Computed values

Within PET-OMAD-S (machine-learned potential), Sn2Mg2SSe3 [P3m1] is found to have a cell volume per atom of 29.6 Å^3/atom.
Be4RuGe [F-43m] was studied in LDA, where its cell volume per atom equals 9.2 Å^3/atom.
ZrRuFeGe [F-43m] was studied in SevenNet-0 (machine-learned potential), where its cell volume per atom equals 14.8 Å^3/atom.
In the lab, CaTe (Fm-3m) at ambient pressure shows a volume of 31.93 Å³/atom (diffraction). CsCl-type calcium monotelluride (pressure: 0.5 GPa) was studied in PBEsol, where its cell volume per atom equals 28.6 Å^3/atom.